DFT results

[PBEsol+DMFT] cubic Mn3Pd [Pm-3m]: calculated energy band gap = 0.00 eV
[HSE] tetragonal Nb2MoCu [P4/mmm]: calculated energy band gap = 0.00 eV
[HSE] trigonal Al4N2PAs [P3m1]: calculated energy band gap = 0.00 eV
[HSE] hexagonal MgNi2Al [P63/mmc]: calculated energy band gap = 0.00 eV
[PBEsol+DMFT] hexagonal YVB4 [P6/mmm]: calculated energy band gap = 0.00 eV
[HSE] Rb3TlCl4 [I4/mmm], +3% biaxial strain in the (100) plane: calculated energy band gap = 4.82 eV
[HSE] orthorhombic SrMg2Cu2 [Fmmm]: calculated energy band gap = 0.00 eV
[DFT-LDA] tetragonal IrCuPt4 [I422]: calculated energy band gap = 0.00 eV
[rMS-RPBEl] tetragonal Nb2Cu [I4/mcm]: calculated energy band gap = 0.00 eV
[DFT-LDA] Lu2H2ClI3 [P3m1]: calculated energy band gap = 2.83 eV
[r²SCAN] cubic CaYCuGa [F-43m]: calculated energy band gap = 0.00 eV
[M05-2X] rhombohedral ordered Sc0.5Ga0.5N [R-3m], at 7.5 GPa: calculated energy band gap = 5.57 eV
[r²SCAN+D3(BJ)] tetragonal Ba2InO3F [P4/nmm]: calculated energy band gap = 2.88 eV [observed: band gap = 4.28 eV (powder, diffuse reflectance)]
[r²SCAN+D3(BJ)-ATM+SOC] tetragonal AgCuIn2Se4 [I-4] (remark: doubtful: the gap is so narrow that the bands may be crossed or inverted): calculated energy band gap = 0.11 eV [observed: AgCuIn2Se4 (alloy, I-42d): band gap = 1.14 eV (film, optical absorption)]
[HISS] orthorhombic SrAuGa2Sn [Imm2]: calculated energy band gap = 0.00 eV
[HSE] monoclinic SrYAu2Zn2 [C2/m]: calculated energy band gap = 0.00 eV